Computed values

compound  space group  system  method  volume [Å³/atom]  lab value
HfSnGe2O8  #35  -  DFT (PBEsol)  11  -
La2PtAu  #38  -  DFT (PBEsol)  25  -
LiPd  #187  -  DFT (PBEsol)  13  volume = 13.76 Å³/atom (diffraction)
ordered ZrGa1.5Al1.5  #119  (001) biaxial strain, ε = -0.8%  DFT (PBEsol)  17  -